Simulation summary

r2SCAN+rVV10 predicts that ScInAl2N4 (space group P-4m2) (at 10 GPa) has a volume of 12 Å3/atom. PET-OMat-S (machine-learned potential) predicts that Sc₂SiGeO₇ (space group Cm) has a volume of 12 Å3/atom. GFN1-xTB (tight binding) predicts that intermetallic Pt₈Ag (space group I4/mmm) has a volume of 17 Å3/atom. r2SCAN+SOC gives Ag₂TlBiCl₆ (silver thallium bismuth chloride) (space group R3) a volume of 28 Å3/atom. GGA-PBEsol gives HfTi2Ag3 (space group P4/mmm) a volume of 17 Å3/atom. r2SCAN meta-GGA predicts that AlSb (aluminum antimonide) (space group F4̄3m) has a volume of 29 Å3/atom. In experiments on it, the volume is 28.86 Å³/atom (diffraction). AM05 gives TaRuAl (space group Cmcm) a volume of 15 Å3/atom. GGA-PBEsol gives TaNb₃V₂C₃ (tantalum niobium vanadium carbide) (space group P3m1) a volume of 13 Å3/atom. GGA-PBEsol predicts that Al₅Bi₃Se₃ (aluminum bismuth selenide) (space group Pmm2) has a volume of 30 Å3/atom. r2SCAN meta-GGA predicts that intermetallic YAlSn (space group P6̄m2) has a volume of 24 Å3/atom. HSE06 hybrid DFT gives Cd₂HgZnSe₃S (space group Pmm2) a volume of 27 Å3/atom. PET-OMat-S (machine-learned potential) gives intermetallic HfV₂Al₂In₂ (space group Imm2) a volume of 18 Å3/atom.